Q: What does HSE give for wolframite indium tantalate (P2/c, monoclinic)?
A: The calculated E<sub>g</sub>^dir is 5.53 eV, the D<sub>calc</sub> is 8.25 g/cc and the energy above the convex hull of competing phases is -54 meV/atom.

Task: estimate the r2SCAN+rVV10 result for AgHgGaSe<sub>3</sub> (C222<sub>1</sub>, orthorhombic).
Answer: calculated E<sub>g</sub>^dir 1.03 eV

Task: estimate the HSE result for BaCuScTe<sub>3</sub> (Cmcm, orthorhombic).
Answer: calculated E<sub>g</sub>^dir 1.28 eV

Q: What does r2SCANh give for wolframite-type magnesium tungstate?
A: The calculated E<sub>g</sub>^dir is 4.77 eV, the calculated band gap in the presence of spin-orbit coupling is 4.69 eV, the D<sub>calc</sub> is 6.95 g/cc and the energy above the convex hull of competing phases is -101 meV/atom.
Experiment gives MgWO4 (P2/c) a band gap of 4.95 eV (77 K, excitation threshold of thermally stimulated luminescence), a band gap of 4.06 eV (wolframite, direct, optical absorption) and a density of 6.89 g/cm³.

Q: What does r²SCAN give for yttrium hafnate pyrochlore?
A: The calculated E<sub>g</sub>^dir is 3.76 eV.

Task: estimate the r2SCAN+U result for Ba<sub>2</sub>CrO<sub>4</sub> (Pnma, orthorhombic).
Answer: calculated E<sub>g</sub>^dir 1.83 eV

Q: What does HSE give for MgAl<sub>3</sub>NOF<sub>12</sub> (Pmm2, orthorhombic)?
A: The calculated E<sub>g</sub>^dir is 5.56 eV.

Task: estimate the HSE result for beta-copper(I) thiocyanate (R3m, rhombohedral).
Answer: calculated E<sub>g</sub>^dir 3.67 eV, D<sub>calc</sub> 2.81 g/cc and energy above the convex hull of competing phases 257 meV/atom
Experiment gives CuSCN (phase not stated) a density of 2843 kg/m³ (298 K). Experiment gives CuSCN (rhombohedral beta-CuSCN, R3m) a smallest direct gap of 3.84 eV (film, UV-vis absorption).

Q: What does HSE give for MgZnSe2 (R3m)?
A: The calculated E<sub>g</sub>^dir is 2.67 eV.

Task: estimate the HSE result for MgGa<sub>2</sub>SnAs<sub>4</sub> (I-42m, tetragonal).
Answer: calculated E<sub>g</sub>^dir 1.17 eV

Task: estimate the HSE result for BeSnP<sub>2</sub> (I-42d, tetragonal).
Answer: calculated E<sub>g</sub>^dir 1.73 eV and calculated band gap in the presence of spin-orbit coupling 1.58 eV

Task: estimate the HSE result for SnGeSe<sub>2</sub> (P2<sub>1</sub>/c, monoclinic).
Answer: calculated E<sub>g</sub>^dir 1.41 eV

Task: estimate the HSE result for Li<sub>2</sub>MgTaNb<sub>3</sub>O<sub>8</sub> (R-3m, rhombohedral).
Answer: calculated E<sub>g</sub>^dir 2.54 eV, D<sub>calc</sub> 6.57 g/cc and energy above the convex hull of competing phases 47 meV/atom

Task: estimate the HSE06+D3 result for BeSiS<sub>3</sub> (Cmc2<sub>1</sub>, orthorhombic).
Answer: calculated E<sub>g</sub>^dir 2.61 eV, D<sub>calc</sub> 2.56 g/cc and energy above the convex hull of competing phases 137 meV/atom

Q: What does HSE give for TlAl<sub>3</sub>Te<sub>5</sub> (P2<sub>1</sub>, monoclinic)?
A: The calculated E<sub>g</sub>^dir is 1.79 eV.

Q: What does r2SCAN+rVV10 give for TlNbI<sub>4</sub>Br<sub>2</sub> (P1, triclinic)?
A: The calculated E<sub>g</sub>^dir is 1.00 eV.